| Formula | Symmetry | Functional | Remark | Enthalpy of formation [eV/atom] | measured |
|---|---|---|---|---|---|
| Li3BiSe4 | Cmmm | HSE06 | - | -0.69 | - |
| BaCaZnBi2 | Cmc2_1, no. 36 | mBEEF | doubtful: it includes the strain energy of another functional's geometry | -0.80 | - |
| ordered Mg0.25Zn0.75S | P3m1, no. 156 | MS1 | - | -0.98 | - |
| ScAlGe | Cmcm, no. 63 | PET-OMat-S (machine-learned potential) | - | -0.58 | - |
| TaAu4 | C2/m, no. 12 | HSE06 | - | 0.04 | - |
| Cu3SbSe4 | I-42m | HSE06 | - | -0.28 | formation enthalpy -0.231 eV per atom (at 298 K, by electromotive force measurements) |
| Ca2TlIO6 | R3 | HSE06 | - | -1.55 | - |
| ordered Nb2CSe0.5S0.5Te | Cm, no. 8 | rev-vdW-DF2 | doubtful: it includes the strain energy of another functional's geometry | -0.77 | - |
| Rb4HIBr2 | P2/m, no. 10 | HSE06 | - | -1.40 | - |
| KLaSn2O6 | Imm2, no. 44 | TPSS | doubtful: it includes the strain energy of another functional's geometry | -2.16 | - |
| NaBr3 | P-1 | MS-PBEl | doubtful: it includes the strain energy of another functional's geometry | -0.84 | - |
| SnGe7Si4 | P1, no. 1 | rev-vdW-DF2 | doubtful: it includes the strain energy of another functional's geometry | 0.05 | - |
| Co2NiIn2 | R3m | r2SCAN+rVV10 | doubtful: it includes the strain energy of another functional's geometry | 0.15 | - |
| Ni2AgGe | P4/mmm, no. 123 | r2SCAN+rVV10 | - | 0.07 | - |
| Z-phase TaCrN | P4/nmm | r2SCAN-L | - | -0.83 | - |
| PbMg4S3Se2 | C2/m, no. 12 | PET-OMAD-S (machine-learned potential) | - | -1.18 | - |